Simulation summary

When ScZrIn (I4mm) is calculated with HSE12, the average volume per atom is 23 Å³/atom.

We ran DFT (PBEsol) on ZnTe (under 4 GPa) (remark: without LO-TO splitting) and found that its highest Γ-point phonon frequency is 203 cm-1. Experiment gives ZnTe (zinc blende, F-43m) at ambient pressure a highest zone-centre phonon of 177 cm⁻¹ (single crystal, 300 K, off-resonance Raman).

When CeNiO₃ (R-3c) is calculated with DFT (r2SCAN), the highest spin magnetic moment among all atomic sites is 1.537 μ_B.

When Ga₂NP (R3m) (under uniaxial strain of +1% in the [1-100] direction) is calculated with DFT (PBEsol) (remark: doubtful), the electron-phonon coupling constant λ is 0.153 and the conduction-electron mean free path at 300 K is 24.46 nm.

We ran DFT-LDA on FeGa (P6/mmm) and found that its average volume per atom is 14 Å³/atom. As measured, FeGa (R-3m) has a volume of 13.33 Å³/atom (diffraction).

We ran hybrid DFT (HSE06) on BaLa₂Zn₃ (P4/mmm) and found that its average volume per atom is 29 Å³/atom.

When Ni₂Si (Fm-3m) (using the Ir₂Si cell parameters) is calculated with r2SCAN+rVV10, the electronic density of states near the Fermi level (within about 0.2 eV) is 0.563 states/eV per atom, the mean carrier speed at the Fermi energy is 5.182 10⁵ m/s, the spin polarisation near the Fermi level is 25.96 % and the highest spin magnetic moment among all atomic sites is 0.206 μ_B.

When Ti₂GaS (R3m) is calculated with DFT (r2SCAN), the average volume per atom is 16 Å³/atom.

We ran DFT (PBEsol) on BaSrScSbO₆ (Cm) and found that its average electron effective mass is 0.59 m_0.

We ran DFT (r2SCAN) on La₆Al₂O (Fm-3m) (under uniaxial strain of -0.75% in the [110] direction) and found that its electronic density of states near the Fermi level (within about 0.2 eV) is 0.909 states/eV per atom, its total energy per atom referenced to zero strain is 0.329 meV atom⁻¹ and its σ_uniaxial (tensile > 0) is -0.499 GPa.

We ran MACE-MPA-0 (machine-learned potential) on Li₅NBr₂ (Immm) (under 8 GPa) and found that its average volume per atom is 14 Å³/atom.

When TaNb2Mo5 (I4/mmm) (-1.5% biaxial strain in the (001) plane, other dimensions held) is calculated with PET-OMat-S (machine-learned potential) (remark: without LO-TO splitting), the highest Γ-point phonon frequency is 259 cm-1.

When VPd₂Al (Fm-3m) is calculated with DFT (PBEsol) (remark: not the ground state), the lowest optical-branch frequency at the BZ center (negative for an imaginary mode) is 106.7 cm-1.

When LiScCu₄ (F-43m) is calculated with hybrid DFT (HSE06), the electronic density of states near the Fermi level (within about 0.2 eV) is 0.538 states/eV per atom.

We ran revM06 on InN (shear strain of +1.8% between the [1-100] and [11-20] directions) and found that its theoretical E_g (direct) is 2.215 eV. Experiment gives unstrained InN (P63mc) a band gap of 0.7 eV (approximate).

We ran vdW-DF3-opt1 on Ca₂GeO₄ (Pbam) (using the Ca₂SnO₄ cell parameters) and found that its theoretical energy gap is 2.2 eV.